## Cd5ZnSTe5 (space group P3m1)
HSE results
remark: doubtful: it includes the strain energy of another functional's geometry
formation energy: -0.60 eV per atom

## Sn2CdPbSe4 (space group No. 74)
PET-MAD-S 1.6 (machine-learned potential) results
formation energy: -0.52 eV per atom

## ZnCu2Pt6 (space group No. 69)
optB88-vdW results
formation energy: -0.20 eV per atom

## Na3SbF6 (space group R3)
SevenNet-l3i5 (machine-learned potential) results
formation energy: -2.65 eV per atom

## Au2PtIn3 (space group No. 123)
OFR2 results
formation energy: -0.21 eV per atom

## MoNbS4 (space group No. 164)
DFT-LDA results
formation energy: -1.33 eV per atom

## ordered CdS0.5Se0.5 (space group No. 141)
r²SCAN results
formation energy: -0.67 eV per atom

## Ni3Nb5 (space group No. 123)
GGA-PBEsol results
formation energy: -0.13 eV per atom

## Ag3Sn (space group P63/mmc)
r²SCAN results
formation energy: 0.02 eV per atom
measured: Ag3Sn (ε, Pmmn): formation enthalpy = -16.7 kJ/mol, or -0.0433 eV/atom (298 K, nominal composition Ag0.744Sn0.256, tin solution calorimetry)

## Ba2AuKSb2 (space group No. 187)
HSE results
remark: doubtful: it includes the strain energy of another functional's geometry
formation energy: -0.66 eV per atom

## AuMgSrSi2 (space group No. 119)
AM05 results
formation energy: -0.52 eV per atom

## Co4RuIrSc2C2 (space group No. 139)
GGA-PBEsol results
formation energy: -0.35 eV per atom

## B2 YMg
HSE results
formation energy: -0.15 eV per atom
measured: formation enthalpy = -25.2 kJ/mol, or -0.1306 eV/atom (powder)

## Ca2PdZn2 (space group Immm)
PET-OMat-S (machine-learned potential) results
formation energy: -0.49 eV per atom

## GaInNAs (space group No. 25)
DFT-LDA results
remark: doubtful: it includes the strain energy of another functional's geometry
formation energy: -0.07 eV per atom

## HfSrSb2O8 (space group No. 164)
MACE-MPA-0 (machine-learned potential) results
formation energy: -2.18 eV per atom